DFT results

Q: What does DFT (r2SCAN) give for SrGeF6 in Pna21?
A: The volume is 14 Å³/atom.

Task: estimate the DFT (r2SCAN) result for CaBaLi$_{7}$ in R-3m, #166.
Answer: volume 29 Å³/atom

Task: estimate the DFT (PBE) result for B1 YN.
Answer: volume 15 Å³/atom
Measurements on YN (Fm-3m) find a volume of 14.65 Å³/atom (diffraction).

Task: estimate the DFT (PBE) result for Ga$_{6}$MnSc$_{2}$ in Fm-3m, #225.
Answer: volume 17 Å³/atom

Q: What does DFT (r2SCAN) give for MnTcAs in Ama2, #40?
A: The volume is 15 Å³/atom.

Q: What does r2SCAN+rVV10 give for HfInSe$_{3}$ in P-3m1, #164?
A: The volume is 27 Å³/atom.

Task: estimate the r2SCAN+rVV10 result for CrCl$_{3}$ in R-3c, #167.
Answer: volume 20 Å³/atom
In the lab, CrCl3 (P3212) shows a volume of 22.60 Å³/atom (diffraction).

Q: What does rev-vdW-DF2 give for KAu in Pm-3m?
A: The volume is 30 Å³/atom.

Task: estimate the DFT (r2SCAN) result for K2Sr2CuO2(CO3)2 in Cmce.
Answer: volume 13 Å³/atom

Task: estimate the DFT (r2SCAN) result for Y$_{3}$CHSe$_{2}$ in R3m, #160.
Answer: volume 19 Å³/atom

Q: What does r2SCAN+rVV10 give for h-MgO?
A: The volume is 11 Å³/atom.
In the lab, MgO (Fm-3m) shows a volume of 9.35 Å³/atom (300 K, diffraction).

Task: estimate the DFT (PBE) result for AgMgGe in F-43m, #216 (without spin polarization).
Answer: volume 21 Å³/atom

Task: estimate the r2SCAN+U result for Ir$_{2}$CrO$_{6}$ in P4$_{2}$/mnm, #136.
Answer: volume 10 Å³/atom

Q: What does DFT (r2SCAN) give for NiMn$_{2}$Na$_{3}$P$_{3}$ in Cmme, #67?
A: The volume is 17 Å³/atom.

Task: estimate the r2SCAN+U result for KCoCl4 in I41/a.
Answer: volume 29 Å³/atom

Q: What does r2SCAN+U give for Zn2FeO3 in Cmc21?
A: The volume is 12 Å³/atom.

Q: What does r2SCAN+U give for Fe$_{3}$Ba$_{4}$O$_{10}$ in Cmce, #64?
A: The volume is 14 Å³/atom.

Q: What does r2SCAN+rVV10 give for Ag$_{2}$KBS$_{3}$ in Imm2, #44?
A: The volume is 21 Å³/atom.

Q: What does DFT (r2SCAN) give for potassium lutetium tetrafluoride (KLuF4) in P4/mmm, no. 123?
A: The volume is 15 Å³/atom.

Task: estimate the r2SCAN+rVV10 result for Cs2MnFeAs2 in P-4m2.
Answer: volume 27 Å³/atom

Task: estimate the r2SCAN+U result for OsCrBa$_{2}$O$_{6}$ in P6$_{3}$/mmc, #194.
Answer: volume 13 Å³/atom

Task: estimate the DFT (PBE) result for Ca2As in I4/mmm.
Answer: volume 28 Å³/atom

Task: estimate the r2SCAN+rVV10 result for Pd$_{3}$K$_{2}$Rb$_{6}$Sb$_{8}$ in C2/m, #12.
Answer: volume 35 Å³/atom

Q: What does r2SCAN+rVV10 give for IrNaSe$_{2}$ in P-3m1, #164?
A: The volume is 20 Å³/atom.